formula, symmetry, functional, remark, result, experiment
AsNaSe₂, R-3m, PET-OMat-S (machine-learned potential), -, atomic volume 24 A^3/atom, "AsNaSe2 (Pc): volume = 25.47 Å³/atom (100 K, diffraction)"
AgAl₃Pd₃, Imm2, r2SCAN+D3(BJ), -, DOS within ~0.4 eV of EF 0.330 states/eV per atom; alloy formation enthalpy from the Immm parent compounds Ag₄Al₃ and Pd₄Al₃ -48.10 meV atom⁻¹, -
Mo₂Se₂Te₄W, P3m1, rVV10, -, atomic volume 25 A^3/atom, -
CoNiZn₂, P4/mmm, GGA-PBEsol, -, DOS within ~0.2 eV of EF 0.647 states/eV per atom; average Fermi velocity 2.772 10⁵ m/s; Hill-averaged shear modulus GH 75.91 GPa; Young's modulus (Voigt–Reuss–Hill average) 199.9 GPa; elastic constant C11 322.1 GPa; elastic constant C12 60.09 GPa, -
GeSi10C, P3m1, GFN1-xTB (tight binding), without LO-TO splitting, highest-frequency Γ mode without LO–TO splitting 647 cm^-1, -
FePtRe, P3m1, GGA-PBEsol, not the ground state, wavenumber of the lowest-lying optical phonon at the Brillouin zone centre (negative if imaginary) 80.74 cm^-1, -
Ge₂NbSi₂Ta, Amm2, GGA-PBEsol, -, wavenumber of the lowest-lying optical phonon at the Brillouin zone centre (negative if imaginary) 117.5 cm^-1; total EPC strength λ 0.271; electronic mean free path ℓ at room temperature 13.00 nm, -
Y2Pt3Zn, R-3m, MACE-MPA-0 (machine-learned potential), -, elastic constant C44 29.65 GPa; isotropic Poisson ratio (VRH) 0.341; aggregate compressional wave velocity VP 3.978 km/s; S-wave velocity of the polycrystalline material 1.953 km/s; Debye temperature from elastic wave velocities 245.7 K, -
AgO₅SSc, C2/c, r2SCAN+D3(BJ)-ATM, -, theoretical Eg^dir 3.158 eV, -
Co4Ti3Fe, Im-3m, r2SCAN meta-GGA, -, net magnetic moment μ 0.9 μB per atom, -
Sr2AgCuSe4, C2/m, GGA-PBEsol, -, average first-shell bond length around the Se site 2.437 angstrom, -
B2Al4P5As, P3m1, CHGNet 0.3.0 (machine-learned potential), -, wavenumber of the lowest-lying optical phonon at the Brillouin zone centre (negative if imaginary) 22.29 cm^-1, -
C₄Si₃Ti, R3m, HSE06 hybrid DFT, -, wavenumber of the lowest-lying optical phonon at the Brillouin zone centre (negative if imaginary) 116.5 cm^-1, -
CsF₅GaRb, Pmmm, PBEsol+D3, -, ΔEf -2.9 eV/atom, -
Mg₃Se₂Te, Imm2, HSE06 hybrid DFT, -, theoretical energy gap 2.9 eV, -
BaSrLaCa3, I4/mmm, PET-OMat-S (machine-learned potential), -, S-wave velocity of the polycrystalline material 1.664 km/s; Debye temperature from elastic wave velocities 153.7 K, -